Simulation summary

cubic perovskite potassium zinc trifluoride by PBEsol, Reuss's bound at 300 K, on the crystal relaxed again in that -> B_0 74 GPa [expt.: bulk modulus = 79.97 GPa (perovskite, 295 K, adiabatic, ultrasonic pulse)]
CsCl-type CsBr (space group Pm-3m) by DFT (PBE) -> B_0 12 GPa [expt.: bulk modulus = 15.7 GPa (B2 (CsCl-type))]
terbium tetraboride (TbB₄) (space group P4/mbm, no. 127) by DFT (LDA) -> B_0 198 GPa [expt.: bulk modulus = 176.1 GPa (powder, 295 K, diamond-cell XRD to 10 GPa)]
Ca3Ga3TaSi2O14 (space group P321) by revTPSS -> B_0 106 GPa
diaspore (aluminium oxide hydroxide) (space group Pnma, no. 62) by PBE0 -> B_0 155 GPa [expt.: bulk modulus = 145.3 GPa (ultrasonics by Haussühl)]
CsCl-type AgLa by rev-vdW-DF2 -> B_0 56 GPa [expt.: bulk modulus = 48.9 GPa (270 K, from measured elastic constants)]
hexagonal magnesium diboride by AM05, Reuss's bound, as under hydrostatic pressure -> B_0 147 GPa [expt.: bulk modulus = 151 GPa (X-ray powder diffraction in diamond anvil cell)]
trigonal trimagnesium dibismuthide by HSE06+D3 -> B_0 48 GPa [expt.: bulk modulus = 38.4 GPa (resonant ultrasound spectroscopy)]
YAB (yttrium aluminium borate) (space group R32, no. 155) by revPBE, Reuss's bound, as under hydrostatic pressure -> B_0 168 GPa
ZnCr2O4 (space group Fd-3m) by HSE06+D3 -> B_0 209 GPa [expt.: bulk modulus = 183.1 GPa (spinel)]
wolfram (W) by PBEsol, Reuss's bound at 300 K, on the crystal relaxed again in that -> B_0 319 GPa [expt.: bulk modulus = 300 GPa (single crystal, from single-crystal elastic constants)]
B1 yttrium monosulphide by r2SCAN+D3 -> B_0 104 GPa [expt.: bulk modulus = 96.95 GPa (single crystal, from ultrasonic single-crystal elastic constants)]